Computed values

CdZnNbVO7 in P1, -1% biaxial strain in the (001) plane | DFT (PBE) | volume: 14 Å³/atom
trigonal LaYO3 in #164 | PET-OMat-S (machine-learned potential) | volume: 15 Å³/atom
tetragonal Pb2ZrTiO6 in #99, -3.6% biaxial (110) strain at constant perpendicular cell length | DFT (PBEsol) | energy relative to the unstrained cell: 34.24 meV/atom | mean in-plane stress, positive in tension: -12.48 GPa
orthorhombic SrAg2Hg in #63, +1.2% axial strain in the [001] direction | CHGNet 0.3.0 (machine-learned potential) | volume: 25 Å³/atom
monoclinic Co2GeSi in #4, +1.5% axial strain in the [100] direction | DFT (PBE) | volume: 12 Å³/atom
rhombohedral Mg3ZnS4 in #166, at 6 GPa | HSE06 hybrid DFT | computed band gap: 2.9 eV
antifluorite K2ReCl6 | DFT (PBE) (remark: not the ground state) | bulk modulus: 12 GPa; vs expt.: bulk modulus 16.1 GPa
hexagonal CdZnSe2 in #186, biaxial ε∥ = +3%, (0001) plane | r2SCAN meta-GGA | lowest optical phonon at the zone centre (negative if imaginary): 30.31 cm⁻¹
In5Ga3O12 in P1, +2% biaxial strain in the (001) plane | DFT (PBE) | mean electron effective mass: 0.13 m_e
Cu2FeSnS4 in Fmm2 | WC | volume: 19 Å³/atom; vs expt.: Cu2FeSnS4 (P-42m): volume 19.84 Å³/atom (diffraction)
orthorhombic GeSiO4 in #71 | SevenNet-0+D3(BJ) (machine-learned potential) | energy relative to the P-421m order: 3.539 meV/atom
monoclinic FeCoGeSi in #4, biaxial ε∥ = +1%, (001) plane | DFT (PBE) | lattice constant a: 4.590 Å | lattice constant b: 4.590 Å | lattice constant c: 4.536 Å | density: 7.489 g/cm³ | mean distance to the nearest neighbour: 2.333 Å | shortest distance from Si to its first shell of neighbours: 2.312 Å
TiSe2, sheet | r2SCAN+rVV10 | density of states within about 0.2 eV of the Fermi level: 0.248 states/eV per atom
rhombohedral TaMoN2 in #166 | PET-OMat-S (machine-learned potential) (remark: doubtful: it relaxed to a cell whose proportions differ from the given one's by over 8%) | volume: 10 Å³/atom
trigonal YIn2N3 in #164 | revPBE | formation energy: -0.4 eV/atom
rhombohedral K4HgP2 in #166 | DFT (PBEsol) (remark: without LO-TO splitting) | highest zone-center phonon frequency: 329 cm-1; vs expt.: highest zone-centre phonon 341 cm⁻¹ (powder, far-infrared absorption)
trigonal ZrTe2 in #164 | LDA+SOC | density of states within about 0.2 eV of the Fermi level: 0.357 states/eV per atom | mean Fermi velocity: 5.075 10⁵ m/s
1H-CaAlSi, biaxial ε∥ = +1%, (0001) plane | DFT (PBE) | strain normal to the (0001) plane: -0.471 %
rhombohedral ZnGeN2 in #166 | PET-OMat-S (machine-learned potential) | volume: 10 Å³/atom; vs expt.: ZnGeN2 (Pna21): volume 11.40 Å³/atom (diffraction)
rutile TiO2, biaxial ε∥ = -3%, (001) plane | PW91 (remark: doubtful) | mean electron effective mass: 0.88 m_e; vs expt.: unstrained TiO2 (anatase, I41/amd): electron mass 1 m_e (approximate)
rock-salt NaCl, at 4 GPa | r2SCAN meta-GGA | melting point: 1612 K; vs expt.: NaCl (Fm-3m) at ambient pressure: melting point 801 °C (approximate)
33R-SiC in R3m, +1.5% uniaxial strain along [11-20] | MEAM (force field) | volume: 10 Å³/atom; vs expt.: unstrained SiC (P3m1): volume 10.34 Å³/atom (diffraction)
L12 AgAu3 | r2SCAN meta-GGA | volume: 17 Å³/atom
hexagonal Mn5Si3 in #193, +1% axial strain in the [11-20] direction | DFT-LDA | volume: 11 Å³/atom; vs expt.: unstrained Mn5Si3 (P63/mcm): volume 12.38 Å³/atom (diffraction)